compound  symmetry  system  functional  remark  calculated E_g [eV]  experimental value
Cu₂USi₂  P4/nmm  -  PBEsol  -  0.00  Cu2USi2 (I4/mmm): band gap 0 eV (a metal, no gap)
CuPdTiHf (110) surface  P4mm  6.8-Å-thick slab  HSE06  -  0.00  -
Ga₂InB₂P₅ (11-20) surface  R3m  3.6-Å-thick slab  r2SCAN+D3(BJ)-ATM  -  1.86  -
CeCs₂I₆  Fm-3m  -  SCAN+rVV10  -  0.91  -
Sr₄Te₃  C2/m  -  r2SCAN  -  0.00  -
In₂SeS (100) surface  P2/m  9.3-Å-thick slab  HSE06  -  0.00  -
PtHfSr  P4/nmm  -  HSE06  -  0.00  -
HfSSe  Cm  -  HISS+SOC  -  1.60  -
RhKRb₂F₆ (110) surface  Fm-3m  6.3-Å-thick slab  r2SCAN  -  2.63  -
L10 IrTa (110) surface  -  6.0-Å-thick slab  r2SCAN+SOC  -  0.00  -
GeSSe  Pmm2  -  HISS  -  1.48  -
Bi₂MgBa  P4/nmm  -  HSE06  -  0.00  -
ZnAl₂Ir₆Nb₃Ca₃  F222  -  HSE06  -  0.00  -
ZnCoIrZr (110) surface  F-43m  8.7-Å-thick slab  HISS+SOC  -  0.00  -
SnPtTe (100) surface  Pca2₁  13.0-Å-thick slab  optB88-vdW  -  0.00  -
TiGeO4  -  (100) film, about 9 Å thick (on the ordered crystal's own axes), with Nb for the outermost Ti  HSE06  -  0.00  -
Ga₃SeS₂  Cm  -  HSE06+D3(BJ)  -  2.25  -
Al₈PNAs₂Bi₂Sb₂  Pm  -  PBEsol0  doubtful: the cells may differ in a second way, such as a distortion that only some of them made, so their differences needn't come from the stated change  1.09  -
Zn₅MgBe₂S₈  Amm2  -  M05  -  4.93  -
YPt2Ge2  P4/nmm  -  HSE06  -  0.00  -
WTiSi₄  C2/m  -  WC  -  0.00  -
Zr2CoNi  P21/m  -  TASK  -  0.00  -
AgAu₂Pd₆  C2/m  -  r2SCAN+SOC  -  0.00  -
Nb₅Ta₆ (100) surface  C2/m  17.6-Å-thick slab  r2SCAN  -  0.00  -